[vdW-DF-C09] TiMo3S5Se3 (space group P3m1), Te substituting for Se (site 3 of 3), 1 in 9: density of states within about 0.4 eV of the Fermi level = 0.166 states/eV per atom
[HSE06] Y2C electride (space group R-3m), (11-20) surface, 10.7 Å film: density of states within about 0.2 eV of the Fermi level = 0.632 states/eV per atom
[HSE06] monoclinic Zn6AuPt2 (space group C2/m) (remark: doubtful: it includes the strain energy of another functional's geometry): energy of formation = -0.42 eV per atom
[r²SCAN+D3(BJ)] orthorhombic ordered Ba0.75Sr0.25O2 (space group Immm): mean electron mass = 0.60 electron masses
[PBEsol+U] CaPuO4 (space group R-3m), (11-20) surface, 7.7 Å film: electron affinity = 4.77 eV
[PBEsol] orthorhombic Ni3CoGe2Si2 (space group Amm2), substitutional Pt on the Co site, 1 in every 4 substituted: density of states within about 0.4 eV of the Fermi level = 0.240 states/eV per atom
[HSE06] clinopyroxene CoGeO3(001), thickness t = 9.9 Å: electron affinity = 4.13 eV
[r2SCAN] monoclinic Bi3ScSe6 (space group P21/m): bulk modulus = 31 GPa
[r2SCAN] orthorhombic AlCu4Y2Ge3 (space group C222), substitutional Sn on the Ge site (5-fold site), 1 in every 9 substituted: substitution energy = 0.63 eV
[PET-OMat-S (machine-learned potential)] hexagonal Ni7Ti (space group P-6m2), neutral Ti on the Ni site (site 1 of 3), Ni-rich environment, 24 atoms per supercell: defect formation energy = -0.66 eV
[PBEsol] rhombohedral ordered Ga0.5Al0.5N (space group R3m), substitutional S on the N site (next to 1 Al and 3 Ga), 1 in every 16 substituted: substitution energy = 2.76 eV
[rev-vdW-DF2] NpO2F2 (space group R-3m), sheet, 1 layer: net moment = 0.20 μB per atom
[r2SCAN] monoclinic Sc6Sb3AsSe2(010) (space group C2/m), thickness t = 17.7 Å: work function = 3.68 eV
[r2SCAN] tetragonal ZnAu2Ca2 (space group P4/mbm): lattice constant a = 7.422 Å, lattice constant c = 4.234 Å, density = 7.682 g/cm³, mean distance to the nearest neighbour = 2.894 Å, shortest distance between two atoms = 2.860 Å
[HSE06] Ca6S5 (space group C2/m), (010) surface, 17.9 Å film: surface energy = 0.93 J/m²
[HSE06] monoclinic ordered GaP0.375As0.5Sb0.125 (space group Pm): calculated widest gap near the Fermi level = 1.146 eV, calculated gap between filled and empty levels = 1.146 eV
[LDA] tetragonal Mo2Ta (space group P4/mmm): density of states within about 0.4 eV of the Fermi level = 0.533 states/eV per atom
[r2SCAN] rhombohedral Ta25Ca2C27 (space group R-3m), far configuration: shortest distance between the two Ca atoms = 5.497 Å
[HSE06] rocksalt YN, substitutional F on the N site, 3.7% F doping: calculated widest gap near the Fermi level = 1.094 eV, calculated gap between filled and empty levels = 0.000 eV [measured: undoped YN (Fm-3m): band gap = 1.5 eV]
[r2SCAN] hexagonal GaHf2N (space group P63/mmc): density of states within about 0.2 eV of the Fermi level = 0.288 states/eV per atom
[PBEsol] Au4Si (space group C2221): volume = 17.9 Å³ per atom
[PBEsol] orthorhombic GaAuCa(100) (space group Imm2), thickness t = 4.5 Å: surface energy = 1.02 J/m²
[HSE06] Ta2Al (space group I4/mcm), (101) surface, 9.9 Å film (remark: doubtful: it includes the strain energy of another functional's geometry): surface energy = 2.58 J/m²
[PBEsol] orthorhombic IrCaO3 (space group Cmcm) (remark: doubtful): net moment = 0.08 μB per atom [measured: saturation moment per atom = 0.008 μB (polycrystal, 5 K, SQUID magnetometry)]
[r²SCAN+rVV10] tetragonal CoIr2Mn (space group P4/mmm), neutral Co-site vacancy, 32-atom cell, chemical potentials of the pure elements: defect formation energy = 1.78 eV
[LDA] orthorhombic ordered Cd2Zr0.5Ti0.5O4 (space group P2221) (remark: doubtful: it includes the strain energy of another functional's geometry): energy of mixing from Cd2TiO4 and Cd2ZrO4 in the P4322 structure = 3.428 meV/atom
[PBEsol+DMFT] Fe6GaGe (space group P-6m2): largest lasting moment of a d shell in the paramagnet = 1.663 μB, largest instantaneous moment of a d shell = 2.283 μB
[r2SCAN] tetragonal VYO4 (space group I41/amd): energy of formation = -3.34 eV per atom
[PBEsol+DMFT] FeMnYGe2, thin film exposing the (100) face, approx. thickness 8 Å, Re instead of the outermost Mn: largest lasting moment of a d shell in the paramagnet = 2.019 μB, largest instantaneous moment of a d shell = 2.681 μB
[HSE06] orthorhombic IrYSi (space group Pnma), substitutional Hf on the Y site, 6.25% Hf doping: density of states within about 0.4 eV of the Fermi level = 0.228 states/eV per atom
[HISS] monoclinic ordered BiSbS1.5Te1.5 (space group P2/m), nanosheet, 1 monolayer: calculated band gap = 0.62 eV
[PBEsol] monoclinic SnCu2Pd2 (space group C2/m): energy of formation = -0.27 eV per atom